DFT results

Calculations on AgGaTe2 (P-4m2) with PET-OMAD-S (machine-learned potential) yield a cell volume per atom of 30.1 Å³ per atom. Measurements on AgGaTe2 (I-42d) find a volume of 29.51 Å³/atom (diffraction).

With hybrid DFT (HSE06), we obtain for Cu2Pd7 (C2/m) a cell volume per atom of 14.3 Å³ per atom.

With DFT (r2SCAN), we obtain for Cu2Te4TiZn (Aem2) a cell volume per atom of 27.6 Å³ per atom.

With DFT (r2SCAN), we obtain for ordered Al0.5Ga0.5SbN2 (I-4) a cell volume per atom of 14.4 Å³ per atom.

Calculations on ordered Si2.5Sn1.5C (Cm) (10 GPa) with DFT (r2SCAN) yield a cell volume per atom of 17.1 Å³ per atom.

With r2SCAN+rVV10, we obtain for 1T-Te2V (ε_biax = +3% in the (0001) plane) a cell volume per atom of 26.5 Å³ per atom. Experimentally, unstrained Te2V (C2/m) has a volume of 24.47 Å³/atom (diffraction).

With SevenNet-0 (machine-learned potential), we obtain for GeHf5Sn2Zr (Amm2) (+1.2% axial strain in the [010] direction) a cell volume per atom of 21.6 Å³ per atom.

With DFT (r2SCAN), we obtain for ordered FeCoSi0.25Ge0.75 (Pm) (remark: doubtful) a cell volume per atom of 11.8 Å³ per atom.

Calculations on TlNiAlF6 (P312) with SCAN+rVV10 yield a cell volume per atom of 14.9 Å³ per atom.

Calculations on Au2Ba3OSr (C2/m) (-1% axial strain in the [010] direction) with DFT (PBEsol) (remark: doubtful: it relaxed to a cell whose proportions differ from the given one's by over 8%) yield a cell volume per atom of 30.9 Å³ per atom.

Calculations on TiNb3Ga4 (Pmm2) (+2% biaxial strain in the (001) plane) with PET-MAD-S 1.6 (machine-learned potential) yield a cell volume per atom of 16.9 Å³ per atom.

Calculations on HgTe (P63/mmc) with optPBE-vdW yield a cell volume per atom of 37.7 Å³ per atom. Experimentally, HgTe (F-43m) has a volume of 33.70 Å³/atom (diffraction).

With TM, we obtain for IrO2 (Pa-3) a cell volume per atom of 9.8 Å³ per atom. As measured, IrO2 (P42/mnm) has a volume of 10.68 Å³/atom (diffraction).

Calculations on GaY (Cmcm) (-2% axial strain in the [100] direction) with HSE12s yield a cell volume per atom of 24.0 Å³ per atom. Experimentally, unstrained GaY (Cmcm) has a volume of 23.79 Å³/atom (diffraction).

Calculations on Ti10Zn8AlGa (I4/mmm) with hybrid DFT (HSE06) yield a cell volume per atom of 15.5 Å³ per atom.

Calculations on Li2MoSe4 (Fd-3m) with B3PW91 yield a cell volume per atom of 23.7 Å³ per atom.

Calculations on delafossite CuLaO2 (ε_biax = -1.5% in the (11-20) plane) with hybrid DFT (HSE06) yield a cell volume per atom of 17.8 Å³ per atom. As measured, unstrained CuLaO2 (R-3m) has a volume of 18.10 Å³/atom (diffraction).

Calculations on CaLuSSe (P4mm) with HISS yield a cell volume per atom of 22.2 Å³ per atom.

With DFT (PBEsol), we obtain for AlCoTi3W (Amm2) a cell volume per atom of 14.7 Å³ per atom.

With DFT (PBEsol), we obtain for BaPd2Sb2 (I4/mmm) a cell volume per atom of 24.1 Å³ per atom.

Calculations on B2 CoGa (ε_biax = -1.5% in the (111) plane) with r2SCAN+rVV10 yield a cell volume per atom of 11.2 Å³ per atom. In the lab, unstrained CoGa (Pm-3m) shows a volume of 11.92 Å³/atom (diffraction).

With DFT (r2SCAN), we obtain for OSr2Te (P4/nmm) (6 GPa) a cell volume per atom of 24.7 Å³ per atom.

Calculations on ordered BaSi0.25Ge0.75N2 (P-4) with DFT (r2SCAN) yield a cell volume per atom of 15.5 Å³ per atom.

Calculations on Au6MgPt (I4/mmm) with DFT (PBEsol) yield a cell volume per atom of 16.6 Å³ per atom.

With hybrid DFT (HSE06), we obtain for CsSrBi (P4/nmm) a cell volume per atom of 50.7 Å³ per atom.

With DFT (r2SCAN), we obtain for C4NbZr4 (I4/m) a cell volume per atom of 14.1 Å³ per atom.

With DFT (r2SCAN), we obtain for Al4Ga3Nb (I4/mmm) a cell volume per atom of 16.3 Å³ per atom.

With DFT (PBEsol), we obtain for CaCuMg5Zn (C2/c) a cell volume per atom of 21.7 Å³ per atom.

Calculations on In4C2SSe (I-4) with DFT (r2SCAN) yield a cell volume per atom of 21.4 Å³ per atom.

Calculations on Bi2OZn4 (I4/mmm) with DFT (PBEsol) yield a cell volume per atom of 19.2 Å³ per atom.

Calculations on GeSi7 (R-3m) with DFT (PBEsol) yield a cell volume per atom of 20.4 Å³ per atom.

With SevenNet-0 (machine-learned potential), we obtain for Mn3Fe2IrSi6 (C2/m) a cell volume per atom of 11.4 Å³ per atom.